Q: What does revM06 give for GaAl3AsSb3 in P3m1 (-1.2% uniaxial strain along [0001])?
A: The volume per atom is 27 Å3/atom.

Q: What does GGA-PBEsol give for NaLiCdO2 in #12?
A: The volume per atom is 13 Å3/atom.

Q: What does HSE06 hybrid DFT give for Ba2Sr3Pd in #71?
A: The volume per atom is 52 Å3/atom.

Q: What does HSE06 hybrid DFT give for Ca3Mg3Ag2Au4 in Cm?
A: The volume per atom is 23 Å3/atom.

Task: estimate the r2SCAN meta-GGA result for CdSbS2Br in C2/m.
Answer: volume per atom 25 Å3/atom
As measured, it has a volume of 24.56 Å³/atom (293 K, diffraction).

Task: estimate the r²SCAN+D3(BJ)-ATM result for CaAg2 in Imma (-1.5% biaxial strain in the (010) plane).
Answer: volume per atom 22 Å3/atom
When unstrained CaAg2 (Imma) is measured, the volume is 23.05 Å³/atom (diffraction).

Q: What does SevenNet-l3i5+D3(BJ) (machine-learned potential) give for In4GaP2Sb3 in #160?
A: The volume per atom is 30 Å3/atom.

Task: estimate the r2SCAN meta-GGA result for ZnCdSe2 in P4/mmm.
Answer: volume per atom 21 Å3/atom